Computed values

| formula | symmetry | case | functional | remark | result | experiment |
|---|---|---|---|---|---|---|
| NiCo$_{4}$Fe$_{3}$ | Amm2 | - | GGA-PBEsol | - | cell length a 4.080 Å; cell parameter along the b axis 4.900 Å; unit cell dimension c 8.562 Å; density 8.964 g/cm³; nearest-neighbor distance averaged over all atoms 2.435 Å | - |
| Cs2PbSnI6 | P4/m | -1.2% biaxial strain in the (001) plane | GGA-PBEsol | - | cell length a 8.457 Å; unit cell dimension c 6.354 Å; density 4.944 g/cm³; nearest-neighbor distance averaged over all atoms 3.254 Å; shortest Cs–X distance (X in the first shell) 3.844 Å; first-shell Cs bond distance (max.) 4.229 Å | - |
| Co$_{3}$Rh | P$\bar{6}$m2 | - | GGA-PBEsol | - | cell length a 2.550 Å; unit cell dimension c 8.029 Å; density 10.27 g/cm³; nearest-neighbor distance averaged over all atoms 2.455 Å; shortest Co–X distance (X in the first shell) 2.423 Å; first-shell Co bond distance (max.) 2.557 Å | - |
| LaY2 | P-6m2 | - | GGA-PBEsol | - | cell length a 3.609 Å; unit cell dimension c 17.22 Å; density 5.416 g/cm³; nearest-neighbor distance averaged over all atoms 3.522 Å; shortest Y–X distance (X in the first shell) 3.470 Å; first-shell Y bond distance (max.) 3.609 Å | - |
| Nb$_{3}$Ta$_{2}$C$_{2}$N$_{3}$ | Amm2 | ε$_{biax}$ = +1.2% in the (001) plane | r²SCAN | - | cell length a 2.901 Å; cell parameter along the b axis 3.032 Å; unit cell dimension c 25.66 Å; density 10.40 g/cm³; nearest-neighbor distance averaged over all atoms 2.246 Å; shortest N–X distance (X in the first shell) 2.221 Å | - |
| MoSO6 | Pmn21 | at 1.5 GPa | rev-vdW-DF2 | - | cell length a 3.072 Å; cell parameter along the b axis 16.33 Å; density 3.595 g/cm³; nearest-neighbor distance averaged over all atoms 1.637 Å; shortest Mo–X distance (X in the first shell) 1.695 Å; first-shell Mo bond distance (max.) 1.862 Å | - |
| ordered Ge$_{0.25}$Si$_{0.75}$ | R3m | ε$_{biax}$ = -1% in the (0001) plane | GGA-PBEsol | - | cell length a 3.849 Å; unit cell dimension c 19.12 Å; density 3.185 g/cm³; nearest-neighbor distance averaged over all atoms 2.358 Å; shortest Si–X distance (X in the first shell) 2.350 Å; first-shell Si bond distance (max.) 2.406 Å | - |
| tetragonal perovskite TiBaO$_{3}$ | - | -2% uniaxial strain parallel to [001] | GGA-PBE | - | cell length a 4.014 Å; unit cell dimension c 4.143 Å; density 5.802 g/cm³; nearest-neighbor distance averaged over all atoms 2.100 Å; shortest O–X distance (X in the first shell) 1.827 Å; first-shell O bond distance (max.) 2.014 Å | unstrained TiBaO3 (perovskite, P4mm): density = 6.02 g/cm³; unstrained TiBaO3 (tetragonal, P4mm): a = 3.98, c = 4.03 Å |
| Pt$_{2}$NCl | P4$_{2}$ | - | GGA-PBE | doubtful | cell length a 7.512 Å; unit cell dimension c 5.955 Å | - |
| VGaS$_{4}$ | Cmcm | ε$_{biax}$ = +1.6% in the (001) plane | GGA-PBEsol | - | cell length a 6.939 Å; cell parameter along the b axis 10.17 Å; unit cell dimension c 7.047 Å; density 3.323 g/cm³; nearest-neighbor distance averaged over all atoms 2.185 Å; shortest V–X distance (X in the first shell) 2.070 Å | - |
| Nb$_{2}$CaSrO$_{6}$ | P4/mmm | - | DFT-LDA | - | cell length a 5.618 Å; unit cell dimension c 3.964 Å; density 5.434 g/cm³; nearest-neighbor distance averaged over all atoms 2.148 Å | - |
| PbSiAs$_{2}$ | - | freestanding sheet | GGA-PBEsol | - | cell length a 3.882 Å; nearest-neighbor distance averaged over all atoms 2.452 Å; thickness d from the bottommost to the topmost atom 4.848 Å | - |
| In5Sn | R32 | -1% biaxial strain in the (0001) plane | GGA-PBEsol | - | cell length a 5.745 Å; unit cell dimension c 16.17 Å; density 7.465 g/cm³; nearest-neighbor distance averaged over all atoms 3.276 Å; shortest In–X distance (X in the first shell) 3.269 Å; first-shell In bond distance (max.) 3.341 Å | - |
| SnTiSr$_{2}$O$_{6}$ | I4/m | - | GGA-PBEsol | - | cell length a 5.585 Å; unit cell dimension c 8.030 Å; density 5.806 g/cm³; nearest-neighbor distance averaged over all atoms 2.092 Å; shortest Sn–X distance (X in the first shell) 2.053 Å; first-shell Sn bond distance (max.) 2.057 Å | - |
| ordered Ge$_{0.7}$Si$_{0.3}$ | R3m | +1.5% uniaxial strain parallel to [0001] | GGA-PBE | - | cell length a 4.003 Å; unit cell dimension c 49.82 Å; density 4.269 g/cm³; nearest-neighbor distance averaged over all atoms 2.447 Å; shortest Ge–X distance (X in the first shell) 2.451 Å; first-shell Ge bond distance (max.) 2.521 Å | - |
| InLiO$_{2}$ | R$\bar{3}$m | +0.75% uniaxial strain parallel to [0001] | GGA-PBEsol | - | cell length a 3.172 Å; unit cell dimension c 15.07 Å; density 5.832 g/cm³; nearest-neighbor distance averaged over all atoms 2.208 Å; shortest Li–X distance (X in the first shell) 2.247 Å; first-shell Li bond distance (max.) 2.247 Å | - |
| Co3Al5 | Pm | -2% biaxial strain in the (001) plane | GGA-PBEsol | - | cell length a 4.188 Å; cell parameter along the b axis 2.709 Å; unit cell dimension c 8.898 Å; density 5.277 g/cm³; nearest-neighbor distance averaged over all atoms 2.413 Å; shortest Al–X distance (X in the first shell) 2.369 Å | - |
| V$_{2}$ErYO$_{8}$ | I$\bar{4}$ | ε$_{biax}$ = +1.5% in the (001) plane | GGA-PBEsol | - | cell length a 5.080 Å; unit cell dimension c 10.93 Å; density 5.724 g/cm³; nearest-neighbor distance averaged over all atoms 1.833 Å; shortest Er–X distance (X in the first shell) 2.338 Å; first-shell Er bond distance (max.) 2.372 Å | - |
| AgLaSb$_{2}$ | P4/nmm | - | GGA-PBEsol | - | cell length a 4.377 Å; unit cell dimension c 10.65 Å; density 7.977 g/cm³; nearest-neighbor distance averaged over all atoms 3.004 Å | a = 4.391, c = 10.848 Å (tetragonal ZrCuSi2-type, powder XRD) |
| VZr$_{2}$N$_{3}$ | C2/m | - | GGA-PBEsol | - | cell length a 13.65 Å; cell parameter along the b axis 3.151 Å; unit cell dimension c 3.144 Å; density 6.946 g/cm³; nearest-neighbor distance averaged over all atoms 2.148 Å; β (conventional cell) 103.2 ° | - |
| SrPbTi2O6 | I-42m | - | GGA-PBEsol | - | cell length a 5.519 Å; unit cell dimension c 7.849 Å; density 6.760 g/cm³; nearest-neighbor distance averaged over all atoms 2.097 Å | - |
| pyrochlore Os$_{2}$Cd$_{2}$O$_{7}$ | - | -2% uniaxial strain parallel to [111] | GGA-PBEsol | - | cell length a 10.16 Å; density 9.092 g/cm³; nearest-neighbor distance averaged over all atoms 1.996 Å; shortest Cd–X distance (X in the first shell) 2.177 Å; first-shell Cd bond distance (max.) 2.207 Å; mean transverse strain ε$_{trans}$ 0.577 % | unstrained Os2Cd2O7 (pyrochlore, Fd-3m): a = 10.16 Å |
| SnFeCu$_{2}$Se$_{4}$ | I$\bar{4}$2m | - | GGA-PBEsol | - | cell length a 5.671 Å; unit cell dimension c 11.09 Å; density 5.752 g/cm³; nearest-neighbor distance averaged over all atoms 2.403 Å; shortest Sn–X distance (X in the first shell) 2.639 Å; first-shell Sn bond distance (max.) 2.639 Å | a = 5.705 Å, density = 5.6 g/cm³ (tetragonal) |
| ordered BeSe$_{0.5}$S$_{0.5}$ | P$\bar{4}$m2 | - | GGA-PBE | - | cell length a 3.557 Å; unit cell dimension c 5.027 Å; density 3.370 g/cm³; nearest-neighbor distance averaged over all atoms 2.158 Å | - |
| CuV$_{2}$Si$_{4}$ | Cmcm | - | GGA-PBE | - | cell length a 3.453 Å; cell parameter along the b axis 29.77 Å; unit cell dimension c 3.530 Å | - |
| Al$_{2}$Ni$_{7}$Ge$_{2}$ | P$\bar{6}$m2 | ε$_{biax}$ = -1.5% in the (0001) plane | GGA-PBEsol | - | cell length a 3.877 Å; unit cell dimension c 9.874 Å; density 7.883 g/cm³; nearest-neighbor distance averaged over all atoms 2.338 Å; shortest Ni–X distance (X in the first shell) 2.238 Å; first-shell Ni bond distance (max.) 2.630 Å | - |
| Na2CoGeO4 | Pmn21 | -2% biaxial strain in the (100) plane | GGA-PBEsol | - | cell length a 6.457 Å; cell parameter along the b axis 6.085 Å; unit cell dimension c 5.247 Å; density 3.891 g/cm³; nearest-neighbor distance averaged over all atoms 1.899 Å; shortest Ge–X distance (X in the first shell) 1.757 Å | - |
| Ni$_{3}$CoTiSi$_{10}$ | R3m | - | GGA-PBE | - | cell length a 3.760 Å; unit cell dimension c 51.13 Å; density 4.486 g/cm³; nearest-neighbor distance averaged over all atoms 2.333 Å | - |
| Cs$_{3}$BrI$_{2}$ | C2/m | at 3 gigapascals | GGA-PBEsol | - | cell length a 17.88 Å; cell parameter along the b axis 5.958 Å; unit cell dimension c 10.33 Å; density 5.413 g/cm³; nearest-neighbor distance averaged over all atoms 3.593 Å; shortest Br–X distance (X in the first shell) 3.549 Å | - |
| WMo2Si6 | C222 | - | GGA-PBEsol | - | cell length a 4.579 Å; cell parameter along the b axis 7.925 Å; unit cell dimension c 6.581 Å; density 7.568 g/cm³; nearest-neighbor distance averaged over all atoms 2.553 Å; shortest Mo–X distance (X in the first shell) 2.562 Å | - |
| CsRbSc2Se4 | C2/m | - | GGA-PBE | - | cell length a 16.39 Å; cell parameter along the b axis 4.064 Å; unit cell dimension c 7.034 Å; density 4.468 g/cm³; nearest-neighbor distance averaged over all atoms 2.938 Å; β (conventional cell) 98.11 ° | - |
| Sc$_{2}$Se$_{2}$Te | R3m | ε$_{biax}$ = -1% in the (0001) plane | PBE+D3(BJ) | - | cell length a 3.841 Å; unit cell dimension c 28.53 Å; density 5.130 g/cm³; nearest-neighbor distance averaged over all atoms 2.720 Å; shortest Te–X distance (X in the first shell) 2.794 Å; first-shell Te bond distance (max.) 2.794 Å | - |